Calculated properties

When Cs3Bi (space group Fm-3m) is calculated with GLLB-SC, the hole eff. mass (directional harmonic avg.) is 0.920 m₀.
We ran GGA-PBEsol on diyttrium carbide (space group R3̄m) (under 6 GPa) and found that its atomic volume is 20.5 Å^3/atom. Measurements on Y2C (R-3m) at ambient pressure find a volume of 22.71 Å³/atom (diffraction).
When half-Heusler ScPdSb (under 1.5 GPa) is calculated with GW (G0W0@PBE), the calculated energy band gap is 0.48 eV. When ScPdSb (F-43m) at ambient pressure is measured, the band gap is 0.23 eV.
When ordered Hf₀.₅Zr₀.₅VN₂ (space group P4/mmm) is calculated with GGA-PBEsol, the density ρ is 8.629 g/cc, the mean nearest-neighbor separation is 2.161 Å, the lattice parameter along the a axis is 3.075 Å, the lattice constant c is 8.703 Å and the average distance from the V site to its 6 nearest neighbors is 2.175 Å.
When ScCo₂Si₂ (space group I4/mmm) is calculated with WC, the average DOS within approximately ±0.2 eV of the Fermi level is 0.502 states/eV per atom.
When boron arsenate (space group I4̄) (constrained to the BPO₄ lattice) is calculated with HSE06@PBE, the calculated direct band gap is 6.772 eV.
When PtCu₂Al (space group P3̄m1) is calculated with PET-MAD-S 1.6 (machine-learned potential), the elastic tensor component C44 is 60.42 GPa, the ν_VRH is 0.308, the polycrystalline longitudinal elastic wave velocity vl is 4.707 km s⁻¹, the polycrystalline shear wave velocity is 2.481 km s⁻¹ and the elastic-constant Debye temperature TD is 347.1 K.
When bcc lithium is calculated with WC, the average DOS within approximately ±0.2 eV of the Fermi level is 0.477 states/eV per atom, the avg. Fermi velocity vF is 8.428 10⁵ m/s, the direction-averaged Drude plasma frequency is 6.730 eV and the product of resistivity and electron mean free path, averaged over directions is 9.430 10⁻¹⁶ Ω m². As measured, it has a plasma energy of 6.4 eV (by fitting optical data).
We ran GGA-PBEsol on HfTiCN (space group P3m1) and found that its elastic tensor component C13 is 80.06 GPa, its elastic tensor component C33 is 653.8 GPa, its elastic tensor component C44 is 11.02 GPa, its direction-averaged Drude plasma frequency is 4.058 eV, its intraband plasma frequency ωp (E ∥ ab) is 3.723 eV and its bare c-axis plasma frequency ωp,c is 4.657 eV.
We ran GGA-PBEsol on NbMo₃ (space group Cmmm) and found that its lattice parameter along the a axis is 3.155 Å, its b-axis length is 4.482 Å, its lattice constant c is 8.945 Å, its density ρ is 9.997 g/cc and its mean nearest-neighbor separation is 2.702 Å.
We ran r²SCAN on MoAl₃ (space group Pm3̄m) and found that its average DOS within approximately ±0.2 eV of the Fermi level is 0.537 states/eV per atom, its avg. Fermi velocity vF is 5.767 10⁵ m/s, its spin polarisation of the electronic states near the Fermi level is 9.41 %, its maximum site-projected spin moment is 1.048 Bohr magnetons, its direction-averaged Drude plasma frequency is 6.053 eV and its product of resistivity and electron mean free path, averaged over directions is 8.859 10⁻¹⁶ Ω m².
When ZrV₂C₃ (space group I4/mmm) is calculated with PET-OMat-S (machine-learned potential), the GH is 155.4 GPa, the isotropic Young's modulus in the Voigt–Reuss–Hill (VRH) scheme is 383.6 GPa, the elastic tensor component C11 is 461.2 GPa, the elastic tensor component C12 is 158.7 GPa, the elastic tensor component C13 is 111.3 GPa and the elastic tensor component C33 is 479.5 GPa.
When CdCl2-type cadmium bromide (space group R3̄m) (+2.4% equibiaxial strain in (0001), other strain components zero) is calculated with rev-vdW-DF2, the mean nearest-neighbor separation is 2.826 Å, the min. Cd–1NN distance is 2.826 Å and the longest Cd bond length in the first coordination shell is 2.826 Å.
When RuRhAgTi (space group F4̄3m) is calculated with GGA-PBEsol, the compression modulus is 211 GPa.
We ran DFT-LDA on lanthanum aluminate (space group P6̄m2) and found that its formation enthalpy is -3.07 eV atom⁻¹. In the lab, LaAlO3 (perovskite, R-3c) shows a formation enthalpy of -1801.6 kJ/mol (298 K).
When YAg₂Cd (space group Fm3̄m) is calculated with GGA-PBEsol, the lowest optical-branch frequency at the BZ center (negative for an imaginary mode) is 84.41 1/cm.